Formula  Symmetry  Case  Method  Calculated band gap [eV]  measured
germanium(II) selenide (GeSe)  -  nanosheet  DFT-PBE  1.15  -
AlGaN2  R-3m  -  DFT-r2SCAN  2.66  -
Ti3LaSi4  Pm  (010) plane strained biaxially by -3.6%, remaining dimensions unchanged  DFT (LDA)  0.00  -
Co4NiSi10  Immm  +1.6% biaxial strain in the (001) plane  AM05  0.00  -
cubic LaAlO3  Pm-3m  -3% uniaxial strain along [110]  DFT-PBE  3.18  unstrained LaAlO3 (rhombohedral perovskite, R-3c): band gap = 5.5 eV (single crystal, 300 K, VUV optical absorption)
sodium metaniobate (NaNbO3)  R3m  -  DFT-HSE06  3.75  NaNbO3 (Pbcm): band gap = 3.4 eV (photoconductivity)
PbGe5C6  P3m1  -  r2SCAN+D3(BJ)  1.19  -
alpha-lithium metagallate  R-3m  -1.5% strain applied along the [0001] axis  GW (G0W0@PBE)  6.14  unstrained LiGaO2 (Pna21): band gap = 5.6 eV (powder, optical band gap)